{"compound": "dibarium trisilicate (Ba2Si3O8)", "space_group": "P21/c", "system": "gap: HSE06, wavelength: 589, thickness: 500", "experiment": "refractive index = 1.625 (at 589 nm, middle principal value)", "method": "r2SCAN with independent particles and HSE06's gap, at long wavelengths", "long-wave refractive index by independent particles": 1.621, "long-wave birefringence by independent particles": 0.022}
{"compound": "rhombohedral bismuth ferrite", "system": "gap: own, wavelength: 193, thickness: 500", "experiment": "size of the birefringence = 0.34 (at 550 nm, optically negative, 297 K, retardation measured on an oblique cut); BiFeO3 (R3c): refractive index = 2.6 (film, at 635 nm, approximate, on quartz, grown at 700 °C, transmission)", "method": "r2SCAN+U with independent particles and r2SCAN+U's gap, at long wavelengths", "long-wave refractive index by independent particles": 2.60, "long-wave birefringence by independent particles": 0.105}
{"compound": "Cd2Ge7O16", "space_group": "P-4b2", "system": "gap: HSE06, wavelength: 589, thickness: 500", "method": "r2SCAN with independent particles and HSE06's gap, at long wavelengths", "long-wave refractive index by independent particles": 1.813, "long-wave birefringence by independent particles": 0.003}
{"compound": "strontium magnesium tungstate (Sr2MgWO6)", "space_group": "I4/m", "system": "gap: HSE06, wavelength: 532, thickness: 500", "method": "r2SCAN with independent particles and HSE06's gap, at long wavelengths", "long-wave refractive index by independent particles": 2.03, "long-wave birefringence by independent particles": 0.007}
{"compound": "ordered Cd0.5Zn0.5GeP2", "space_group": "I-4", "system": "gap: G0W0, wavelength: 589, thickness: 500", "method": "r2SCAN+rVV10 with independent particles and G0W0's gap, at long wavelengths", "long-wave refractive index by independent particles": 3.17, "long-wave birefringence by independent particles": 0.024}
{"compound": "huanzalaite (magnesium tungstate)", "system": "gap: HSE06, wavelength: 1000, thickness: 500", "experiment": "refractive index = 2.2027 (at 633 nm, greatest principal value, prism coupler)", "method": "r2SCAN with independent particles and HSE06's gap, at long wavelengths", "long-wave refractive index by independent particles": 2.08, "long-wave birefringence by independent particles": 0.100}
{"compound": "stannite Cu2ZnGeS4", "space_group": "I-42m", "system": "gap: own, wavelength: 589, thickness: 500", "experiment": "Cu2ZnGeS4 (phase not stated): refractive index = 2.65 (at 886 nm, at photon energy 1.4 eV)", "method": "r2SCAN with independent particles and r2SCANh's gap, at long wavelengths", "long-wave refractive index by independent particles": 2.683, "long-wave birefringence by independent particles": 0.126}
{"compound": "sodium tellurite (Na2TeO3)", "space_group": "P21/c", "system": "gap: HSE06, wavelength: 589, thickness: 500", "method": "r2SCAN with independent particles and HSE06's gap, at long wavelengths", "long-wave refractive index by independent particles": 1.86, "long-wave birefringence by independent particles": 0.134}
{"compound": "ScGaN2", "space_group": "Pmc21", "system": "gap: HSE06, wavelength: 589, thickness: 500", "method": "r2SCAN with independent particles and HSE06's gap, at long wavelengths", "long-wave refractive index by independent particles": 2.35, "long-wave birefringence by independent particles": 0.028}
{"compound": "Ca4TiSn3Si4O20", "space_group": "P-1", "system": "gap: HSE06, wavelength: 589, thickness: 500", "method": "r2SCAN with independent particles and HSE06's gap, at long wavelengths", "long-wave refractive index by independent particles": 1.773, "long-wave birefringence by independent particles": 0.052}
{"compound": "SrAlSiN3", "space_group": "Cc", "system": "gap: HSE06, wavelength: 589, thickness: 500", "method": "r2SCAN with independent particles and HSE06's gap, at long wavelengths", "long-wave refractive index by independent particles": 2.08, "long-wave birefringence by independent particles": 0.056}
{"compound": "Cu2B2SeS3", "space_group": "C2", "system": "gap: HSE06, wavelength: 589, thickness: 500", "method": "r2SCAN+rVV10 with independent particles and HSE06's gap, at long wavelengths", "long-wave refractive index by independent particles": 2.74, "long-wave birefringence by independent particles": 0.074}
{"compound": "La3YO6", "space_group": "R-3", "system": "gap: HSE06, wavelength: 589, thickness: 500", "method": "r2SCAN with independent particles and HSE06's gap, at long wavelengths", "long-wave refractive index by independent particles": 1.931, "long-wave birefringence by independent particles": 0.009}